Calculated properties

formula & space group & system & functional & remark & result & measured \\
\hline
NiPtTiZn & I-4m2, #119 & -0.75% uniaxial strain along [100] & HSE06 hybrid DFT & without LO-TO splitting & highest-frequency Γ mode without LO–TO splitting 279 cm^-1 & - \\
O$_{6}$Pd$_{2}$Zr & P-31m, #162 & -0.5% uniaxial strain along [1-100] & r2SCAN meta-GGA & - & total (electronic + ionic) dielectric constant 22.8 & - \\
Sc2Ru2Al & Immm & +0.8% biaxial strain in the (001) plane & PET-OMat-S (machine-learned potential) & without LO-TO splitting & highest-frequency Γ mode without LO–TO splitting 362 cm^-1 & - \\
SeTa$_{2}$ & P4/nmm, #129 & - & rVV10 & - & lowest zone-center optical phonon frequency (negative if imaginary) 43.44 cm^-1 & - \\
silica (SiO$_{2}$) & I4$_{1}$/amd, #141 & on the lattice of GeO2 & DFT (PBEsol) & without LO-TO splitting & highest-frequency Γ mode without LO–TO splitting 734 cm^-1 & unstrained SiO2 (P42/mnm): highest zone-centre phonon 966.2 cm⁻¹ (Raman) \\
Sr2PdAg & P4/mmm & - & MS2 & - & cell volume per atom 27.6 Å³/atom & - \\
Mo$_{4}$NbTi & Cmmm, #65 & - & BEEF-vdW & - & cell volume per atom 16.2 Å³/atom & - \\
Fe2Sn3Si & I4mm & - & AM05 & - & D(E) averaged from about 0.4 eV below to about 0.4 eV above E$_{F}$ 0.849 states/eV per atom; spin polarization near E$_{F}$ -28.04 %; maximum spin magnetic moment on a single atom 1.342 Bohr magnetons & - \\
Fe9SnSi2 & Immm & - & DFT (PBEsol) & - & magnetization M 1.27 μB per atom & - \\
CdHg$_{3}$Se$_{5}$Zn & Imm2, #44 & at 2 GPa & vdW-DF-cx+U & - & cell volume per atom 26.6 Å³/atom & - \\
Al$_{2}$As$_{2}$InN & Imm2, #44 & -2.25% biaxial strain in the (100) plane & r2SCAN+SOC & - & cell volume per atom 19.1 Å³/atom & - \\
Ca$_{3}$O$_{4}$Zn & Cmmm, #65 & -2.4% uniaxial strain along [001], other dimensions held & optB88-vdW & - & E$_{strain}$ 5.399 meV atom⁻¹; σ$_{uniaxial}$ (tensile > 0) -5.767 GPa & - \\
C$_{3}$Si$_{2}$Ti & I-4m2, #119 & - & DFT (PBEsol) & doubtful & direction-averaged optical dielectric constant 10.99; zero-frequency electronic refractive index (directional average) 3.316 & - \\
BaRh$_{2}$Sb & R-3m, #166 & - & PBEsol+DMFT & - & largest local d moment surviving at long times in the paramagnet 0.038 Bohr magnetons; largest instantaneous d-shell moment m$_{inst}$ 1.083 Bohr magnetons; effective mass enhancement 1.106 & - \\
Fe$_{3}$RuSc$_{4}$ & Im-3m, #229 & - & r2SCAN meta-GGA & - & magnetization M 0.68 μB per atom & - \\
CaF$_{6}$He$_{2}$Ti & Fm-3m, #225 & - & DFT (PBEsol) & - & lowest zone-center optical phonon frequency (negative if imaginary) 53.35 cm^-1; direction-averaged optical dielectric constant 2.198; zero-frequency electronic refractive index (directional average) 1.482; optical anisotropy Δn (n$_{e}$ − n$_{o}$) 0.000 & - \\
wurtzite silicon carbide & - & +1.2% shear strain between [11-20] and [1-100] & GFN1-xTB (tight binding) & - & calculated min. direct gap 4.188 eV & unstrained SiC (cubic, F-43m): smallest direct gap 6.0 eV (300 K) \\
Hf2GeS4Se2 & Cm & - & DFT-LDA & - & cell volume per atom 21.8 Å³/atom & - \\
Mg$_{2}$N$_{3}$P & Cmc2$_{1}$, #36 & +2% biaxial strain in the (100) plane & HSE06 hybrid DFT & - & calculated VBM–CBM gap 4.85 eV & unstrained Mg2N3P (Cmc21): band gap 5.3 eV (powder, N K-edge X-ray emission and absorption spectroscopy) \\
BaN$_{2}$Si & I-42d, #122 & +2.4% biaxial strain in the (110) plane, other dimensions held & DFT (PBEsol) & - & E$_{strain}$ 14.19 meV atom⁻¹; direction-averaged in-plane stress σ$_{ip}$ (positive for tension) 6.331 GPa & - \\
Ga$_{7}$P$_{5}$Sb$_{2}$ & R3m, #160 & - & PET-MAD-S 1.6 (machine-learned potential) & - & lowest zone-center optical phonon frequency (negative if imaginary) 33.57 cm^-1 & - \\
AuPd & P-6m2, #187 & - & HSE06 hybrid DFT & - & formation energy from the elements -0.08 eV per atom & - \\
2H-tungsten disulfide & - & +2% uniaxial strain along [1-100], other dimensions held & r2SCAN+D3(BJ) & - & E$_{strain}$ 5.397 meV atom⁻¹; σ$_{uniaxial}$ (tensile > 0) 4.836 GPa & - \\
AlAsN$_{3}$Sb$_{3}$ & Pm, #6 & - & HSE06 hybrid DFT & - & formation energy from the elements 0.12 eV per atom & - \\